Cu<sub>2</sub>Al<sub>3</sub> [P-3m1, #164] was studied in r2SCAN+SOC, where its electronic DOS in a window of about ±0.2 eV centered on the Fermi energy equals 0.208 states/eV per atom.

Experiment gives MgTe (P63mc) at ambient pressure a volume of 32.42 Å³/atom (diffraction). Within PET-MAD-S 1.6 (machine-learned potential), MgTe [P4<sub>2</sub>/mnm, #136] (1.5 GPa) is found to have an average volume per atom of 34 A^3/atom.